We ran vdW-DF-cx on monoclinic VHfS2Se2 (#12) (remark: doubtful: it includes the strain energy of another functional's geometry) and found that its E_form is -1.14 eV per atom.
We ran LDA (VWN) on tetragonal AlCuFe (#129) and found that its magnetic moment is 0.63 μB per atom.
We ran WC on Ta5V (Cmmm) (+2.25% biaxial strain in the (010) plane, other dimensions held) and found that its DOS within ~0.2 eV of EF is 1.538 states/eV per atom.
We ran DFT-r2SCAN on ScGaZnO4 (R3m) (on the lattice of InGaZnO4) and found that its min. optical phonon freq. at Γ (imag. as negative) is 106.4 cm^-1, its ε∞ (isotropic average) is 4.081, its directionally averaged long-wavelength refractive index is 2.020 and its Δn (ne − no) is -0.026.
We ran PBEsol+D3(BJ) on Sr2SSe (R-3m) and found that its average volume per atom is 27.2 A^3/atom.
When cubic InPd2Cu (#225) (lattice fixed to that of HfPd2In) is calculated with DFT-PBEsol, the min. optical phonon freq. at Γ (imag. as negative) is 73.64 cm^-1.
We ran DFT (LDA) on tetragonal TaAsO5 (#129) (remark: doubtful) and found that its directionally averaged hole effective mass (harmonic mean) is 2.563 m₀.
When delafossite ScCuO2 (R-3m) (+0.5% biaxial strain in the (11-20) plane) is calculated with DFT-HSE06, the average volume per atom is 12.9 A^3/atom. As measured, unstrained ScCuO2 (R-3m) has a volume of 12.75 Å³/atom (diffraction).
When orthorhombic Ni3Mo (#47) is calculated with DFT-PBEsol, the bulk modulus is 249 GPa.
We ran MACE-MPA-0 (machine-learned potential) on monoclinic PbSnGe2CSi3 (#6) (remark: doubtful: it relaxed to a cell whose proportions differ from the given one's by over 8%) and found that its E_form is 0.34 eV per atom.
When orthorhombic Y2SSe2 (#71) is calculated with M06-SX, the theoretical direct gap Eg,dir is 2.633 eV.
When rhombohedral ZnGeTe2 (#160) is calculated with DFT (LDA), the directionally averaged hole effective mass (harmonic mean) is 0.449 m₀.
We ran HSE06+D3 on tetradymite-type Te2Bi2Se and found that its D_calc is 7.668 g/cm3, its avg. NN distance rNN is 3.040 Å, its unit-cell parameter a is 4.290 Å, its lattice constant c is 30.65 Å and its Bi-site bond length averaged over the 6 nearest neighbours is 3.058 Å. Measurements on Te2Bi2Se (R-3m) find a density of 7.5 g/cm³ (kawazulite) and a = 4.298 Å (tetradymite type).
We ran DFT-HSE06 on orthorhombic AlInBSb3 (#31) (remark: doubtful: it includes the strain energy of another functional's geometry) and found that its E_form is 0.08 eV per atom.
When monoclinic ZnCd2PbSe4 (#6) (under biaxial strain of -2.4% in the (001) plane) is calculated with DFT-HSE06, the unit-cell parameter a is 7.262 Å, the lattice parameter b is 4.161 Å, the lattice constant c is 7.495 Å, the D_calc is 6.016 g/cm3, the avg. NN distance rNN is 2.582 Å and the smallest first-neighbour distance of zinc is 2.458 Å.
When tetragonal MoV4C4 (#87) is calculated with PET-OMAD-S (machine-learned potential) (remark: without LO-TO splitting), the ω_max(Γ) is 734 cm^-1.